LAK run on alpha-Mg3Bi2 finished: lattice constant a = 4.725 Å, lattice constant c = 7.525 Å [experimental value: a = 4.653, c = 7.39 Å (trigonal A-type rare earth oxide structure, powder XRD)]
GGA-PBE run on eitelite Na2Mg(CO3)2 finished: lattice constant a = 4.992 Å, lattice constant c = 16.669 Å [experimental value: a = 4.942, c = 16.406 Å (single crystal, single-crystal X-ray diffraction)]
revPBE+D3 run on CsTbCdSe3 [Cmcm] finished: lattice constant a = 4.222 Å, lattice constant b = 15.927 Å, lattice constant c = 11.034 Å [experimental value: a = 4.261, b = 15.832, c = 11.11 Å (153 K, diffraction, on the paper's own axes)]
RPBE run on cubic perovskite RbCaF3 finished: lattice constant a = 4.610 Å [experimental value: a = 4.452 Å]